We ran DFT-PBE on In2NSb (R3m) (ε = +1.5% along [11-20], all other strain components zero) (remark: doubtful) and found that its avg. Fermi velocity v_F is 4.835 10⁵ m/s.
We ran HSE06@PBE on N4Si2Zr (P21/m) and found that its theoretical lowest direct bandgap is 3.272 eV.
When LiS4Zr2 (C2/m) (biaxially strained by -3.6% in the (100) plane) is calculated with DFT-r2SCAN, the density of electronic states g(E) within roughly 0.2 eV on either side of the Fermi level is 0.281 states/eV per atom, the strain energy is 30.39 meV/atom and the half-trace of the in-plane stress tensor (compression negative) is -6.939 GPa.
We ran DFT-PBE on In (I4/mmm) and found that its volume is 28 Å³ per atom. In the lab, it shows a volume of 25.49 Å³/atom (diffraction).
When Ga2InP2Sb (I-4m2) is calculated with DFT-HSE06, the theoretical E_gap is 0.9 eV.
When C2NbTa (P-6) is calculated with DFT-PBEsol, the volume is 12 Å³ per atom.
When Mg4Ag3Au (Im-3m) (-2.25% biaxial strain in the (001) plane, other dimensions held) is calculated with EAM (force field), the strain energy is 10.40 meV/atom and the half-trace of the in-plane stress tensor (compression negative) is -4.001 GPa.
We ran optB88-vdW on TlI (Fm-3m) and found that its G_H is 6.59 GPa, its modulus of elasticity (Hill average) is 17.54 GPa, its ΔE (vs. Cmcm phase) is 1.22 meV/atom and its VRH Poisson's ratio is 0.330.
We ran MACE-MPA-0+D3(BJ) (machine-learned potential) on SrHgPBr (Pmm2) (+2% uniaxial strain along [010], other dimensions held) and found that its strain energy is 3.229 meV/atom and its axial stress under uniaxial loading (tensile positive) is 1.664 GPa.
When Ba2LaTaO6 (P4/mmm) is calculated with DFT-PBEsol, the ρ_calc is 7.019 g/cm³, the mean NN distance is 2.265 Å, the unit-cell edge length a is 4.328 Å, the unit cell dimension c is 8.723 Å and the average nearest-neighbor distance at the 6-coordinate La site is 2.261 Å.
We ran DFT-r2SCAN on BiO4Se2Y3 (Amm2) (biaxially strained by +0.5% in the (010) plane) and found that its longest Y bond length in the first coordination shell is 2.254 Å and its (010) out-of-plane strain is -0.272 %.
When Si2Sn3 (R3m) is calculated with PET-OMat-S (machine-learned potential), the E_f is 0.2 eV/atom.
We ran DFT-r2SCAN on AgBr3Cu2 (Cmcm) and found that its electron effective mass m* is 0.32 m_0.
We ran PBE+D3(BJ) on Al2NP (Pmn21) (remark: without LO-TO splitting) and found that its highest optical phonon frequency at Γ is 629 cm-1.
We ran SevenNet-0 (machine-learned potential) on InO2Ta (P-6m2) and found that its G_H is 22.09 GPa, its modulus of elasticity (Hill average) is 62.34 GPa, its C11 is 210.6 GPa, its C12 is 138.8 GPa, its C13 is 30.45 GPa and its C33 is 236.3 GPa.
When AlBN2 (P3m1) is calculated with SevenNet-0 (machine-learned potential), the volume is 8 Å³ per atom.
When Fe7Pt (Im-3m) is calculated with DFT (LDA), the E_f is 0.1 eV/atom.
We ran PBE+U on BiClEuO2 (Cmcm) and found that its magnetic moment is 1.4 μB/atom.
We ran DFT (LDA) on GaInN2 (P3m1) (biaxially strained by -1.5% in the (0001) plane) and found that its theoretical lowest direct bandgap is 0.423 eV. In the lab, In0.5Ga0.5N (alloy, wurtzite, P63mc) shows a band gap of 1.75 eV (film, 295 K, optical absorption).
When a sheet of STaTe is calculated with DFT-PBEsol, the density of electronic states g(E) within roughly 0.2 eV on either side of the Fermi level is 0.772 states/eV per atom.
When PtS4Sn (P3m1) (biaxially strained by +0.8% in the (0001) plane) is calculated with WC (remark: doubtful), the directionally averaged hole effective mass (harmonic mean) is 1.179 m_0.
When HfNbN2 (P-6m2) (+2% uniaxial strain along [11-20], other dimensions held) is calculated with SevenNet-0 (machine-learned potential), the strain energy is 5.050 meV/atom and the axial stress under uniaxial loading (tensile positive) is 7.162 GPa.
We ran DFT-PBE on CsF3Tl (Fm-3m) (biaxially strained by +1% in the (001) plane) and found that its theoretical E_gap is 1.7 eV.
We ran DFT-PBEsol on AsGaLa2Pt2 (Imm2) and found that its volume is 22 Å³ per atom.